Calculated properties

| Compound | Space group | Case | Method | Atomic volume [Å³ per atom] | experiment |
|---|---|---|---|---|---|
| C10H6Cl2N2S2 | P-1, No. 2 | at 4 GPa | r2SCAN+D3(BJ) | 10 | C10H6Cl2N2S2 (P-1) at ambient pressure: volume = 12.72 Å³/atom (153 K, diffraction) |